{"formula": "CdInTeI", "sg": "No. 160", "xc": "HSE", "calculated band gap Eg [eV]": 1.80}
{"formula": "Ca3CdO4", "sg": "Pm-3m", "xc": "r²SCAN", "calculated band gap Eg [eV]": 1.83}
{"formula": "Tb₄Ga₂O₉", "sg": "No. 14", "xc": "HSE", "remark": "4f levels left out", "calculated band gap Eg [eV]": 5.08}
{"formula": "Al8C5S2", "sg": "P-3m1", "xc": "rev-vdW-DF2", "calculated band gap Eg [eV]": 1.07}
{"formula": "Mg₈Ti₂CO₉", "sg": "No. 166", "xc": "r²SCAN", "calculated band gap Eg [eV]": 0.00}
{"formula": "B₂O₃NH₃", "sg": "No. 1", "xc": "HSE", "calculated band gap Eg [eV]": 7.03}
{"formula": "OsSb₃", "sg": "No. 204", "xc": "GGA-PBEsol", "calculated band gap Eg [eV]": 0.00}
{"formula": "PbSb2O6-type strontium metaantimonate", "xc": "HSE", "calculated band gap Eg [eV]": 4.90, "measured": "band gap = 5.0 eV (powder, optical)"}
{"formula": "FeSnSb", "sg": "No. 127", "xc": "r²SCAN", "calculated band gap Eg [eV]": 0.00}
{"formula": "Tl₃InNb₄O₈F₈", "sg": "No. 1", "xc": "HSE", "calculated band gap Eg [eV]": 3.36}
{"formula": "CaCO3", "sg": "C2", "xc": "DD-r2SCANH", "calculated band gap Eg [eV]": 9.38}
{"formula": "LuB₃O₆", "sg": "No. 194", "xc": "HSE", "calculated band gap Eg [eV]": 5.93}
{"formula": "thallium bismuth selenide", "sg": "No. 166", "xc": "r2SCAN+rVV10", "calculated band gap Eg [eV]": 0.32}
{"formula": "In₂SnO₅", "sg": "No. 62", "xc": "HSE", "calculated band gap Eg [eV]": 2.56}
{"formula": "CaZn10In", "sg": "I41/amd", "xc": "r²SCAN", "calculated band gap Eg [eV]": 0.00}
{"formula": "InSb₂S₄Cl", "sg": "No. 12", "xc": "HSE", "calculated band gap Eg [eV]": 1.88}
{"formula": "KNa₂As", "sg": "No. 225", "xc": "DD-RSH-CAM with spin-orbit coupling", "calculated band gap Eg [eV]": 1.59}
{"formula": "YLF", "sg": "No. 125", "xc": "an optimally tuned hybrid with spin-orbit coupling", "calculated band gap Eg [eV]": 12.84, "measured": "LiYF4 (scheelite, I41/a): band gap = 10.3 eV (single crystal)"}
{"formula": "Cu2Ti3Nb2O12", "sg": "C2", "xc": "HSE", "calculated band gap Eg [eV]": 2.50}
{"formula": "BeHfN2", "sg": "P3m1", "xc": "HSE", "calculated band gap Eg [eV]": 3.10}
{"formula": "TlAlSe₃", "sg": "No. 9", "xc": "r2SCAN+rVV10", "calculated band gap Eg [eV]": 0.88}
{"formula": "calcium pyrotantalate", "sg": "No. 74", "xc": "HSE", "calculated band gap Eg [eV]": 4.87}
{"formula": "magnesium germanium arsenide", "sg": "No. 115", "xc": "HSE", "calculated band gap Eg [eV]": 0.26}
{"formula": "CaNi₂Si₂", "sg": "No. 139", "xc": "r2SCAN+rVV10", "calculated band gap Eg [eV]": 0.00}
{"formula": "La₂Ti₄O₁₁", "sg": "No. 167", "xc": "HSE", "calculated band gap Eg [eV]": 3.74}
{"formula": "La₃AlCO₄", "sg": "No. 129", "xc": "HSE", "calculated band gap Eg [eV]": 0.64}
{"formula": "NaBC", "sg": "No. 194", "xc": "HSE", "calculated band gap Eg [eV]": 1.81}
{"formula": "Y₃Au₃Bi₄", "sg": "No. 220", "xc": "r2SCAN+rVV10", "calculated band gap Eg [eV]": 0.58}
{"formula": "LiCuO2", "sg": "I41/amd", "xc": "HSE", "calculated band gap Eg [eV]": 1.87}
{"formula": "GeSeS", "sg": "P21/c", "xc": "HSE", "calculated band gap Eg [eV]": 2.47}
{"formula": "Ag3AsS4", "sg": "Pmn21", "xc": "HSE", "calculated band gap Eg [eV]": 1.57}
{"formula": "ZnGa3Al3", "sg": "R3", "xc": "r²SCAN", "calculated band gap Eg [eV]": 0.00}